Calculated properties

formula	symmetry	system	observed	theory	remark	result
Al3Ru2	-	(001)-oriented slab, with a thickness of about 7 Å	-	DFT-PBE	doubtful	electronic density of states near the Fermi level (within about 0.2 eV) 0.198 states/eV per atom
BaCsI3(100) surface	Pnma	9.1 Å thick film	-	PBEsol+D3(BJ)	-	electron affinity 2.32 eV
cristobalite-type BPO4	-	-	volume = 10.38 Å³/atom (diffraction)	DFT (LDA)	-	atomic volume 10.1 Å3/atom
TiZrPb2O6	Pmm2	Bi_Pb defect, dopant: Bi, 25%	-	PW91	-	net spin magnetisation per cell 0.958 Bohr magnetons; maximum atom-resolved spin moment 0.354 Bohr magnetons
CdS	R3m	neutral S vacancy, under -0.75% of biaxial strain in the (111) plane, 32-atom cell	-	DFT-PBEsol	-	mean outward NN displacement Δr around the defect -0.309 Å; largest displacement of a host atom 0.568 Å
WSSe	Imm2	sheet, 1 layer	-	rev-vdW-DF2	-	electron affinity 3.83 eV
Ge9Si	I-4m2	Al_Ge defect (site 2 of 5), 1 out of 27	-	DFT (r2SCAN)	-	substitution energy 0.36 eV
SnCuAg2	P21/m	Pb_Ag defect (11-fold site), 25% Pb-doped, at a (001) biaxial strain of -1.2% (ordered structure's axes)	-	DFT-PBE	-	a 4.931 Å; lattice parameter b 4.604 Å; cell length c 7.260 Å; ⟨d⟩ from the doped site to its 11 NNs 3.207 Å; ΔV_atom/V_atom 13.58 %
CdMgCl4	C2/m	-	-	PBE+D3(BJ)	-	hole conductivity effective mass (directional harmonic mean) 1.459 m₀; VRH shear modulus G 12.12 GPa; Young's modulus (Voigt–Reuss–Hill average) 30.98 GPa
ZrHf2S2Se4	P3m1	As_Se defect (site 3 of 4), 1 out of 16	-	LAK	doubtful: the moment doesn't fit the electron count, so bands are partly filled on this k-mesh	calculated energy gap between occupied and unoccupied states 0.000 eV
Pt2Si	I4/mmm	Pd substituting for Pt, 1 in 16	-	MACE-MPA-0 (machine-learned potential)	doubtful	substitution energy 0.09 eV
Ga3AlO6	Cm	neutral O vacancy (site 4 of 6), 30-atom cell, from the pure elements	-	DFT-PBEsol	-	formation enthalpy 5.01 eV
NbWS3Te	P3m1	Se_S defect (site 2 of 3), 1 out of 12	-	PBE+D3(BJ)	doubtful	electronic density of states near the Fermi level (within about 0.4 eV) 0.516 states/eV per atom
CuAl2	P-3m1	V_Cu^{0} defect, Cu-rich environment, 27 atoms per supercell	-	DFT-PBE	-	formation enthalpy 0.80 eV
SiGe(100) surface	I-4m2	slab thickness 7.8 Å, H-passivated	-	DFT-PBE	-	calculated lowest direct band-gap energy E_dir 1.113 eV
Zn4Pt4In3Mg	Pmm2	-	-	DFT-PBEsol	-	electronic density of states near the Fermi level (within about 0.4 eV) 0.287 states/eV per atom